Calculated properties

Crystal; Symmetry; System; Theory; Remark; Top optical phonon [cm⁻¹]; experiment
FeSi-type RuSi; -; -; MACE-MPA-0 (machine-learned potential); without LO-TO splitting; 419; -
Sn3C2Ge; C2221; -; MACE-MPA-0 (machine-learned potential); without LO-TO splitting; 484; -
ZrTe2; -; sheet; DFT-PBEsol; without LO-TO splitting; 217; -
CuAu-ordered Ga2SbAs; P-4m2, #115; -; AM05; without LO-TO splitting; 233; -
Pt7FeNi8; Fmmm; -; MACE-MPA-0 (machine-learned potential); without LO-TO splitting; 241; -
B2 TiRu; -; -; DFT-PBEsol; without LO-TO splitting; 231; -
K3Cl2Br; P-3m1, #164; -2% biaxial strain in the (0001) plane; DFT-PBE; without LO-TO splitting; 129; -
ScGaMgO4; R3m; -; MACE-MPA-0 (machine-learned potential); without LO-TO splitting; 618; -
In2PSb; P3m1; at 3 GPa; DFT-PBE; without LO-TO splitting; 301; -
MoTeBr; F-43m, #216; -; SevenNet-l3i5 (machine-learned potential); without LO-TO splitting; 303; -
WC-type NbN; -; -; DFT-PBE; without LO-TO splitting; 521; -
TiOSe; F-43m; -; DFT-PBEsol; without LO-TO splitting; 269; -
zinc-blende GaAs; F-43m; -0.8% biaxial strain in the (001) plane; GFN1-xTB (tight binding); without LO-TO splitting; 216; unstrained GaAs (F-43m): highest zone-centre phonon = 268.2 cm⁻¹ (far-infrared ellipsometry)
AlIn2P3; I-4m2, #119; -; PET-OMAD-S (machine-learned potential); without LO-TO splitting; 404; -
NiAgCo2; P4mm; -; SevenNet-0 (machine-learned potential); without LO-TO splitting; 266; -
Cd3HgS3Se; P3m1; -; Stillinger-Weber (force field); without LO-TO splitting; 375; -
Co2Ta; Fd-3m, #227; -; DFT-PBEsol; without LO-TO splitting; 374; -
HfMoCN; P4/mmm, #123; -; SevenNet-l3i5 (machine-learned potential); without LO-TO splitting; 493; -
CaSi2; P4132, #213; -; DFT-r2SCAN; without LO-TO splitting; 457; CaSi2 (layered Zintl phase, R-3m): highest zone-centre phonon = 415 cm⁻¹ (powder, Raman spectroscopy)
Si3Ge2Sn; P3m1, #156; +2.4% biaxial strain in the (0001) plane; GFN1-xTB (tight binding); without LO-TO splitting; 369; -
AlGa3; P4/mmm, #123; -; PET-OMAD-S (machine-learned potential); without LO-TO splitting; 221; -
SnCuNi2; Pmm2, #25; -; MACE-MPA-0 (machine-learned potential); without LO-TO splitting; 220; -
Ga2CdGeN4; I-4, #82; -; SevenNet-l3i5 (machine-learned potential); without LO-TO splitting; 656; -
MgGa2GeN4; I-4; +1.5% biaxial strain in the (110) plane; DFT-PBEsol; without LO-TO splitting; 678; -